Calculated properties

inverse spinel NiFe$_{2}$O$_{4}$ (Imma) | PBEsol | b-axis length 5.856 Å | lattice parameter c 8.160 Å
In$_{2}$Te$_{3}$ (Imm2) | r2SCAN | b-axis length 13.319 Å | lattice parameter c 6.351 Å
monoclinic WO2 (P21/c) | PBE | b-axis length 4.937 Å | lattice parameter c 5.709 Å | β angle 120.80 deg; vs measured: a = 5.575, b = 4.9, c = 5.663 Å (polycrystal, powder X-ray diffraction, on the paper's own axes)
NaB$_{15}$ (Imma) | r2SCAN | b-axis length 10.269 Å | lattice parameter c 8.433 Å; vs measured: a = 5.847, b = 10.298, c = 8.415 Å (diffraction, on the paper's own axes)
SrCrO$_{4}$ (P2$_{1}$/c) | r2SCAN | b-axis length 7.393 Å | β angle 126.54 deg; vs measured: b = 7.375 Å (single crystal, single-crystal X-ray diffraction, on the paper's own axes)